cubic KO$_{3}$Ta (input structure in space group P4mm) was studied in RS-DDH, where its computed bandgap energy equals 3.9 eV. Experiment gives it a band gap of 3.6 eV (powder, diffuse reflectance absorption spectroscopy). Within DFT-PBEsol, Ta$_{4}$TiW (space group P4/mmm, #123) is found to have an average volume per atom of 17 Å^3/atom. C$_{3}$IN (space group P2$_{1}$/m, #11) was studied in RS-DDH, where its computed bandgap energy equals 5.4 eV. Within DFT-PBEsol, Cu$_{2}$NiSc$_{3}$ (space group Cmmm, #65) is found to have an average volume per atom of 16 Å^3/atom.